formula & symmetry & case & functional & remark & result & experiment \\
\hline
Al₄AuCa₂Pt₅ & Cmmm & uniaxial strain ∥ [001]: +1.5% & CHGNet 0.3.0 (machine-learned potential) & - & energy relative to the unstrained cell 1.308 meV/atom; uniaxial stress, positive in tension 1.423 GPa & - \\
LaAu2ZnSn & F222 & - & PBEsol & - & calculated band gap 0.0 eV & - \\
Ag₄GaPt₂Si & P-6m2 & - & PET-OMAD-S (machine-learned potential) & - & volume 17 Å³ per atom & - \\
Cu₂MnSSe₃Sn & Cm & - & HSE06 & - & volume 23 Å³ per atom & - \\
Ag₄Rh & I4/m & uniaxial strain ∥ [001]: -1.2% & HSE06 & - & lowest optical phonon at the zone centre (negative if imaginary) 103.9 cm⁻¹ & - \\
C₃Si₂Zr & Imm2 & - & PBE0-1/3 & - & volume 12 Å³ per atom & - \\
Ag₂GeHgTe₄ & I-4 & -1.5% (001) biaxial strain & PBEsol & without LO-TO splitting & highest zone-center phonon frequency 210 cm⁻¹ & - \\
O₂Sc & Immm & - & SOGGA11-X & - & calculated band gap 7.2 eV & - \\
γ-Ni₂O₄Si & - & -1.6% (110) biaxial strain & HSE06 & - & lowest optical phonon at the zone centre (negative if imaginary) 165.5 cm⁻¹ & - \\
Cr₂TiW & Fm-3m & - & LDA & - & volume 13 Å³ per atom & - \\
TiTaCu & P4/nmm & at 3 GPa & HSE06 & - & density of states within about 0.2 eV of the Fermi level 0.715 states/eV per atom & - \\
BaPb₂S₃ & Immm & - & r2SCANh & - & calculated smallest direct gap 2.421 eV & - \\
Ga2BP3 & P3m1 & -1.5% biaxial strain in the (0001) plane & MS2 & - & volume 17 Å³ per atom & - \\
Li2AgAuTiS4 & I222 & - & B1WC & - & calculated band gap 2.2 eV & - \\
HfLiPbRh & F-43m & - & rMS-RPBEl & - & volume 17 Å³ per atom & - \\
Al4SnSiTe2 & I-4 & - & PET-OMat-S (machine-learned potential) & - & bulk modulus 46 GPa & - \\
PdRuTi₄ & P4/mmm & -3% (001) biaxial strain & PET-MAD-S 1.6 (machine-learned potential) & - & energy relative to the unstrained cell 11.56 meV/atom; mean in-plane stress, positive in tension -3.741 GPa & - \\
SrAl2O4 & C2 & -1.5% biaxial strain in the (010) plane & HSE06+BSE & - & refractive index at 589 nm with excitons 1.762 & unstrained SrAl2O4 (P21): refractive index = 1.663 (at 589 nm, greatest principal value) \\
Mn₆SSe₄Te & Cm & - & r²SCAN & - & density 4.234 g/cm³; mean distance to the nearest neighbour 2.537 Å; lattice constant a 21.82 Å; lattice constant b 4.207 Å; lattice constant c 7.291 Å; β of the conventional cell 109.4 ° & - \\
ThSi2-type BaGe2 & I41/amd & - & WC & - & density of states within about 0.2 eV of the Fermi level 0.371 states/eV per atom & - \\
AlBInP₃ & Cm & +2.4% [010] uniaxial strain, lateral dimensions fixed & r²SCAN & - & energy relative to the unstrained cell 5.132 meV/atom; uniaxial stress, positive in tension 3.674 GPa & - \\
Hg₅MgSe₄Te₂ & P3m1 & - & r²SCAN & - & lattice constant a 4.442 Å; lattice constant c 21.80 Å; density 7.126 g/cm³; mean distance to the nearest neighbour 2.696 Å; shortest distance from Te to its first shell of neighbours 2.792 Å; longest distance from Te to its first shell of neighbours 2.850 Å & - \\
GeSi₁₀Sn₃ & R3m & - & PBEsol & - & formation energy 0.1 eV per atom & - \\
Co4GaAlSn2 & Pmmm & - & HSE06 & doubtful & volume 13 Å³ per atom & - \\
Ag₃BrCl₃Na & P4/mmm & - & PBEsol & - & bulk modulus 47 GPa & - \\
Ta10MoW & C2/m & - & HSE06 & - & density of states within about 0.4 eV of the Fermi level 0.905 states/eV per atom; highest zone-centre vibration of the computed cell 213.6 cm⁻¹ & - \\
KIrS2 & R-3m & - & PET-MAD-S 1.6+D3(BJ) (machine-learned potential) & - & lowest optical phonon at the zone centre (negative if imaginary) 116.1 cm⁻¹ & - \\
L21 Fe₂MnSi & - & - & WC & - & net magnetic moment 0.8 μB per atom & saturation moment per atom = 0.4625 μB (2 K, spontaneous magnetization) \\
ordered Ga₀.₇₅Al₀.₂₅P₀.₂₅As₀.₇₅ & Amm2 & - & PBEsol & without LO-TO splitting & highest zone-center phonon frequency 375 cm⁻¹ & - \\
F₆K₃Zn & P-1 & +1.5% (001) biaxial strain & PBEsol & doubtful: a missing or small moment may come from starting with too little spin, or none & calculated band gap 0.0 eV & - \\
As₂EuNiV & I-4m2 & - & PBEsol & - & bulk modulus 80 GPa & - \\
Au3Cu & I4/mmm & - & PET-MAD-S 1.6 (machine-learned potential) & - & volume 16 Å³ per atom & Au3Cu (Pm-3m): volume = 17.07 Å³/atom (diffraction) \\